Calculated properties

Within r²SCAN+U, FeCoBi2O6 (space group P2/c) is found to have a largest local moment of 3.75 μ_B, a μ0M of 0.00 T and an E(lowest non-FM order) − E(FM) of -162 meV per magnetic atom. Ni2Mg3CuO6 (space group C2/m) was studied in r²SCAN+U, where its E_form equals -2.03 eV per atom. Within DFT-r2SCAN, SrSi2 (space group P4332) is found to have an E_form of -0.42 eV per atom. Experimentally, SrSi2 (I41/amd) has a formation enthalpy of -120.9 kJ/mol (298 K, Knudsen effusion mass spectrometry and weight loss). defect chalcopyrite Al2HgTe4 was studied in rev-vdW-DF2, where its magnetic moment equals 0.00 μB per atom. NiCoH2 (space group P4/mmm) was studied in DFT-r2SCAN, where its E_form equals 0.07 eV per atom. Within DFT-PBE, Na2CdPb (space group F-43m) is found to have an E_form of -0.16 eV per atom. Within DFT-r2SCAN, BiInO3 (bismuth indate) (space group R-3) is found to have a crystallographic density Dx of 8.62 g/cc, an energy relative to the most stable decomposition products of 81 meV per atom and a cohesive energy of 4.13 eV per atom. Within DFT-r2SCAN, Nb4SrO6 (space group P4/mmm) is found to have an E_form of -2.64 eV per atom. Within r²SCAN+rVV10, BiLuRa2O6 (space group Fm-3m) is found to have an E_form of -2.69 eV per atom. Within r²SCAN+rVV10, BiBaTeS2 (space group C2) is found to have an energy relative to the most stable decomposition products of 57 meV per atom. Within DFT-PBE, Re2Mo2W3C7 (space group C2) is found to have an E_form of -0.09 eV per atom. BeFe4Si4 (space group I4mm) was studied in DFT-r2SCAN, where its E_form equals -0.26 eV per atom. Within r²SCAN+rVV10, Cr3SCl7 (space group P3m1) is found to have a crystallographic density Dx of 3.09 g/cc, an energy relative to the most stable decomposition products of 15 meV per atom and a cohesive energy of 3.63 eV per atom. Within r²SCAN+D4, P8O15 (space group R3) is found to have a crystallographic density Dx of 2.45 g/cc and an energy relative to the most stable decomposition products of 120 meV per atom. Within rev-vdW-DF2, As2O3 (arsenious oxide) (space group R3m) is found to have an E_form of -1.20 eV per atom. When As2O3 (P21/c) is measured, the formation enthalpy is -654.7 kJ/mol (298.15 K, critical compilation of thermochemical measurements). Within r²SCAN+U+rVV10 fit to orders, CoCu2I4 (space group P-42m) (transition: Néel) is found to have a paramagnetic Curie temperature θp by total-energy mapping of magnetic orders of -47 K and a spin-wave bandwidth (total-energy mapping method) of 5 meV.